CuSiO3 in Pmma
functional: PBEsol+SOC
remark: not the ground state
net magnetic moment μ: 0.20 μ_B/atom

Cu3AlNi2 in P3m1
functional: PBEsol
remark: doubtful
net magnetic moment μ: 0.05 μ_B/atom

orthorhombic CuAgNiCo in Pmm2, no. 25
functional: MS-B86bl
net magnetic moment μ: 0.63 μ_B/atom

cubic TaCrSrBaO₆ in F4̄3m, no. 216, at p = 2 GPa
functional: r2SCAN
remark: not the ground state
net magnetic moment μ: 0.30 μ_B/atom

L12 Pd₃V, under uniaxial strain of +2.25% in the [111] direction, other dimensions fixed
functional: WC
remark: not the ground state
net magnetic moment μ: 0.31 μ_B/atom

C38-type manganese aluminum germanide, under uniaxial strain of +2% in the [001] direction, other dimensions fixed
functional: PBEsol
net magnetic moment μ: 0.63 μ_B/atom
experiment: MnAlGe (P4/nmm): net moment = 0.567 μB/atom (extrapolated to 0 K, by magnetisation measurements, on a single crystal)

orthorhombic AgCoLaSi₂ in F222, no. 22
functional: PBEsol
net magnetic moment μ: 0.23 μ_B/atom

tetragonal Mn₃Nb₂Ti in P4/mmm, no. 123, uniaxial [100] strain of +1%
functional: r2SCAN
net magnetic moment μ: 0.08 μ_B/atom

tetragonal Rh₂FeTa in P4/mmm, no. 123, fixed TaRuRh₂ cell
functional: BEEF-vdW
net magnetic moment μ: 0.59 μ_B/atom

tetragonal MnPdLaGe₂ in I4̄m2, no. 119, (110) plane strained biaxially by +2%
functional: r2SCAN+rVV10
net magnetic moment μ: 0.84 μ_B/atom

orthorhombic PtFeMn in Imm2, no. 44
functional: r2SCAN
remark: not the ground state
net magnetic moment μ: 2.39 μ_B/atom

EuOH in R-3m, -3% biaxial strain in the (0001) plane
functional: r2SCAN
net magnetic moment μ: 2.00 μ_B/atom

tetragonal VBa₂O₄ in I4/mmm, no. 139
functional: r2SCAN+SOC
net magnetic moment μ: 0.14 μ_B/atom

hexagonal NiSr in P6₃/mmc, no. 194, fixed BaNi cell
functional: PBEsol
net magnetic moment μ: 0.01 μ_B/atom

tetragonal AgPtMn in I4mm, no. 107
functional: LDA
net magnetic moment μ: 1.28 μ_B/atom

orthorhombic NiPtCoMn in Pmmm, no. 47
functional: WC
net magnetic moment μ: 1.42 μ_B/atom

Hf2Mn3Fe in R-3m, -1% uniaxial strain along [0001]
functional: OFR2
net magnetic moment μ: 0.63 μ_B/atom

monoclinic MnPtSe₄ in P2/m, no. 10
functional: HSE06
remark: not the ground state
net magnetic moment μ: 0.50 μ_B/atom

orthorhombic Ni₅Mn in Cmmm, no. 65, strained +3.38% in shear between [100] and [010]
functional: HSE06
net magnetic moment μ: 1.33 μ_B/atom

tetragonal Fe₂Sb in P4/nmm, no. 129
functional: r2SCAN+rVV10
net magnetic moment μ: 1.80 μ_B/atom

orthorhombic Pd₅V in Cmmm, no. 65
functional: WC
net magnetic moment μ: 0.13 μ_B/atom

NiCu in Pmmn
functional: MVS
net magnetic moment μ: 0.30 μ_B/atom

Co2FeSi in Fm-3m, +2.25% biaxial strain in the (001) plane, other dimensions held
functional: rSCAN
net magnetic moment μ: 1.50 μ_B/atom
experiment: unstrained Co2FeSi (Fm-3m): saturation moment per atom = 1.49 μB (bulk)

tetragonal CoCuSr₂Si₂ in P4̄m2, no. 115
functional: HSE12s
net magnetic moment μ: 0.29 μ_B/atom

trigonal CuNiCo in P3m1, no. 156
functional: HSE06
net magnetic moment μ: 0.93 μ_B/atom

TiCo4Ge3 in I4/mmm
functional: r2SCAN
net magnetic moment μ: 0.48 μ_B/atom

tetragonal MnCsSe₂ in I4̄m2, no. 119
functional: r2SCAN+SOC
net magnetic moment μ: 1.00 μ_B/atom

rhombohedral CuRh in R3̄m, no. 166, fixed PtCu cell
functional: PBEsol
net magnetic moment μ: 0.00 μ_B/atom

tetragonal ScFe₂VN in P4/mmm, no. 123
functional: HSE06
net magnetic moment μ: 0.30 μ_B/atom

tetragonal Ni₂Pt₅Co in I4/mmm, no. 139
functional: r2SCAN
net magnetic moment μ: 0.68 μ_B/atom

GdVO4 in P2/c, on the lattice of GdTaO4
functional: r2SCAN
net magnetic moment μ: 1.17 μ_B/atom

tetragonal CoLi₄ in I4/m, no. 87
functional: r2SCAN
net magnetic moment μ: 0.34 μ_B/atom